{"compound": "KNO3", "space_group": "R3m, no. 160", "method": "DFT-PBEsol", "mean atomic volume [Å^3/atom]": 15.3, "measured": "volume 15.04 Å³/atom (123 K, diffraction)"}
{"compound": "MgAu2F8", "space_group": "C2/m, no. 12", "system": "-4.5% biaxial strain in the (001) plane", "method": "HSE06+D3(BJ)", "calculated direct gap E_g,dir [eV]": 4.217, "energy difference ΔE with respect to the unstrained lattice [meV per atom]": 28.17, "mean biaxial stress (tension positive) [GPa]": -8.044}
{"compound": "CaScCu2Pb2", "space_group": "P-3m1, no. 164", "method": "DFT-PBEsol", "N(E) within ~0.2 eV of E_F [states/eV per atom]": 0.477}
{"compound": "Pt2CdGa", "space_group": "P4/mmm", "method": "DFT (r2SCAN)", "ΔE_f [eV per atom]": -0.53}
{"compound": "Hf4PtZn", "space_group": "P4/mmm", "method": "DFT-PBEsol", "bulk modulus B_0 [GPa]": 138}
{"compound": "Ge3C", "space_group": "P-3m1, no. 164", "method": "hybrid DFT (HSE06)", "remark": "doubtful: it includes the strain energy of another functional's geometry", "ΔE_f [eV per atom]": 0.59}
{"compound": "NbZn2Ga", "space_group": "P4/mmm, no. 123", "method": "DFT-PBEsol", "mean ρ_0 × λ over crystal directions [10⁻¹⁶ Ω m²]": 16.82, "ab-plane ρ × λ [10⁻¹⁶ Ω m²]": 16.46, "ρλ along the c-axis [10⁻¹⁶ Ω m²]": 17.59, "VRH Poisson's ratio": 0.243, "longitudinal sound speed in the polycrystalline material [km/s]": 5.614, "polycrystalline shear wave velocity [km/s]": 3.272}
{"compound": "Ba2SnOS3", "space_group": "Immm, no. 71", "method": "hybrid DFT (HSE06)", "bulk modulus B_0 [GPa]": 62}
{"compound": "Ag6CuNiIn4", "space_group": "Cm, no. 8", "method": "DFT (LDA)", "enthalpy of mixing ΔH_mix from the Amm2 end members Ag3CuIn2 and Ag3NiIn2 [meV per atom]": 1.752}
{"compound": "SrSbAsO6", "space_group": "P312", "method": "DFT-PBEsol", "mean atomic volume [Å^3/atom]": 13.5}
{"compound": "Hf3ScPd2Au6", "space_group": "I4mm, no. 107", "method": "DFT (r2SCAN)", "ΔE_f [eV per atom]": -0.77}
{"compound": "ordered ZrIn0.5Al0.5", "space_group": "P4/mmm, no. 123", "method": "DFT-PBEsol", "ΔE_f [eV per atom]": -0.44}
{"compound": "CuBS2", "space_group": "I-42d, no. 122", "system": "-0.5% uniaxial strain along [110]", "method": "DFT-PBEsol", "mean atomic volume [Å^3/atom]": 13.7}
{"compound": "CuAu2", "space_group": "C2/m, no. 12", "system": "on the lattice of PdAu2", "method": "DFT (r2SCAN)", "remark": "without LO-TO splitting", "highest phonon wavenumber at q = 0 (without LO–TO splitting) [cm^-1]": 141}
{"compound": "Na5InO4", "space_group": "P2/m", "method": "DFT (LDA)", "hole effective mass (harmonic mean over directions) [m₀]": 3.512}
{"compound": "Rb3YBr6", "space_group": "R-3, no. 148", "method": "DFT-PBEsol", "lowest optical-branch frequency at the BZ center (negative for an imaginary mode) [cm^-1]": 35.92, "average high-frequency dielectric constant": 2.772, "isotropically averaged refractive index n(λ → ∞)": 1.665, "extraordinary minus ordinary refractive index": 0.019}
{"compound": "AgCuGa2S2Te2", "space_group": "C2, no. 5", "method": "hybrid DFT (HSE06)", "calculated bandgap [eV]": 1.38}
{"compound": "Mg2GaBiO6", "space_group": "R3, no. 146", "system": "-3% biaxial strain in the (10-10) plane", "method": "PBEsol0", "calculated direct gap E_g,dir [eV]": 4.004, "energy difference ΔE with respect to the unstrained lattice [meV per atom]": 20.24, "mean biaxial stress (tension positive) [GPa]": -10.14}
{"compound": "PtAu3", "space_group": "C2/m, no. 12", "system": "-1.2% biaxial strain in the (001) plane", "method": "DFT (r2SCAN)", "remark": "without LO-TO splitting", "highest phonon wavenumber at q = 0 (without LO–TO splitting) [cm^-1]": 167}
{"compound": "YCuGa5", "space_group": "P4/mmm", "method": "vdW-DF-C09", "N(E) within ~0.2 eV of E_F [states/eV per atom]": 0.386}
{"compound": "HfTaNbC2", "space_group": "C2, no. 5", "method": "optB88-vdW", "mean atomic volume [Å^3/atom]": 13.9}
{"compound": "La2Rh3Ge", "space_group": "R-3m, no. 166", "method": "HSEsol", "bulk modulus B_0 [GPa]": 140}
{"compound": "Zn2Ge2P3Sb", "space_group": "C2, no. 5", "system": "-2.4% uniaxial strain along [010]", "method": "PET-MAD-S 1.6 (machine-learned potential)", "lowest optical-branch frequency at the BZ center (negative for an imaginary mode) [cm^-1]": 81.75}
{"compound": "BaTiP2O8", "space_group": "P-3m1, no. 164", "method": "DFT (r2SCAN)", "lowest optical-branch frequency at the BZ center (negative for an imaginary mode) [cm^-1]": -92.76, "average high-frequency dielectric constant": 3.397, "isotropically averaged refractive index n(λ → ∞)": 1.843, "extraordinary minus ordinary refractive index": -0.065}